Computed values

crystal  symmetry  system  expt.  theory  result
ZnGeO3 ilmenite  -  -  -  GW (G0W0@r²SCAN)  calculated min. direct gap 4.941 eV
Cs2H2Te  C2/c  +1% biaxial strain in the (010) plane  -  DFT-HSE06  calculated min. direct gap 3.669 eV; E_strain 0.486 meV/atom; avg. in-plane stress (+ = tension) 0.035 GPa
tetragonal ordered Si0.5Ge0.5O2  I-4  +5.4% shear, axes [100] and [001]  -  DFT-HSE06  calculated min. direct gap 6.807 eV; E_strain 3.548 meV/atom; shear stress 1.391 GPa
rhombohedral H6 Rh1 Y1  R-3m  under uniaxial strain of -2% in the [0001] direction  -  DFT-PBEsol  calculated min. direct gap 1.887 eV
orthorhombic Cl  Cmce  pressure: 1.5 GPa  -  HSE06+D3  calculated min. direct gap 4.287 eV
C3H3ClN2O3  P21/m  -  -  optB88-vdW  calculated min. direct gap 3.231 eV
BeHg2Te2Se  Cm  -  -  HSE12  calculated min. direct gap 0.832 eV
trigonal H2 La2 S1 Te1  P-3m1  under uniaxial strain of +3% in the [1-100] direction  -  DD-RSH-CAM  calculated min. direct gap 2.560 eV
rhombohedral Al7 P4 Sb3  R3  -2% (11-20) biaxial strain  -  DFT-HSE06  calculated min. direct gap 2.061 eV; orientationally averaged effective hole mass (harmonic average) 0.334 m0; E_strain 9.242 meV/atom; avg. in-plane stress (+ = tension) -3.118 GPa
rhombohedral H1 S2 V1  R3m  same cell size and shape as NbS2H  -  HSE06+D3(BJ)  calculated min. direct gap 1.646 eV; modulus of rigidity (Hill average) 28.38 GPa; Hill Young's modulus EH 66.12 GPa; elastic tensor component C11 133.7 GPa; elastic tensor component C12 55.68 GPa; elastic tensor component C13 -2.05 GPa
orthorhombic C4H4I2ZnN2  Imma  pressure: 6 GPa  -  r²SCAN+D3(BJ)  calculated min. direct gap 1.379 eV
SrPbCl6  R-3m  -  -  HSE06+D3  calculated min. direct gap 2.444 eV
orthorhombic Cl1 Ga1 S1  Amm2  +0.75% (001) biaxial strain  -  rev-vdW-DF2  calculated min. direct gap 2.624 eV
trigonal Al3 Ga5 Se5 Te3  P3m1  +1.2% shear, axes [11-20] and [1-100]  -  HSE06+D3(BJ)  calculated min. direct gap 1.289 eV
monoclinic Cd6 S2 Se1 Te3  Cm  -  -  evGW0@r²SCAN  calculated min. direct gap 1.288 eV
tetragonal Cl6 Hf1 K1 Rb1  I-4  -  -  DFT (LDA)  calculated min. direct gap 3.984 eV
rhombohedral Hf1 S6 Sn1 Zr1  R-3  -  -  HSE06+D3(BJ)  calculated min. direct gap 1.805 eV
rhombohedral In1 O3 Sc1  R3m  -  -  B3LYP  calculated min. direct gap 4.124 eV
SrLuAgSSe2  Cmcm  on the lattice of SrScAgSSe2  -  DFT-r2SCAN  calculated min. direct gap 2.152 eV
tetragonal F4 Tl2 Zn1  I4/mmm  -  -  DFT-HSE06  calculated min. direct gap 4.906 eV; median energy of optical excitations 8.773 eV
trigonal C6 Fe1 Ge2 P6  P-31m  -  -  DFT (LDA)  calculated min. direct gap 0.867 eV
B2Br3I3  P-6  at 3 GPa  -  HSE06+D3(BJ)  calculated min. direct gap 3.246 eV
trigonal Al1 Ga3 S2 Se2  P3m1  under uniaxial strain of +1.2% in the [1-100] direction  -  HSE06+D3  calculated min. direct gap 2.462 eV; orientationally averaged effective hole mass (harmonic average) 0.527 m0; E_strain 1.018 meV/atom; uniaxial stress (tension positive) 1.162 GPa
MgTa2S4  Imm2  -  -  DFT-HSE06  calculated min. direct gap 0.903 eV
chalcopyrite AgAlSe2  -  under uniaxial strain of +0.8% in the [110] direction  unstrained AgAlSe2 (I-42d): band gap 2.5 eV  DFT-HSE06  calculated min. direct gap 2.346 eV; median energy of optical excitations 6.607 eV; E_strain 0.250 meV/atom; uniaxial stress (tension positive) 0.448 GPa
cubic Ga2 Se4 Zn1  Fd-3m  -  Ga2 Se4 Zn1 (defective stannite, I-42m): band gap 2.32 eV (single crystal, 298 K, optical absorption)  TASK  calculated min. direct gap 1.837 eV
Ga4Al3P6As  R3m  +1% biaxial strain in the (10-10) plane, other dimensions held  -  DFT-HSE06  calculated min. direct gap 2.433 eV
tetragonal Hg1 Mg1 Te4 Zn2  I-4  -  -  HSE12s  calculated min. direct gap 1.780 eV
monoclinic Be2 S3 Zn1  Cc  -  -  optB86b-vdW  calculated min. direct gap 3.353 eV
orthorhombic Ge4 Po1 S1 Te2  Fmm2  +0.8% (001) biaxial strain  -  DFT-HSE06  calculated min. direct gap 0.532 eV; E_strain 0.862 meV/atom; avg. in-plane stress (+ = tension) 0.716 GPa
monoclinic ZrO2  P21/c  -3% uniaxial strain along [001]  unstrained ZrO2 (monoclinic, P21/c): smallest direct gap 5.3 eV (electron energy loss spectroscopy)  HSE06@PBE  calculated min. direct gap 5.776 eV
monoclinic Cl4 Nb1  C2/m  -  -  DFT-HSE06  calculated min. direct gap 2.072 eV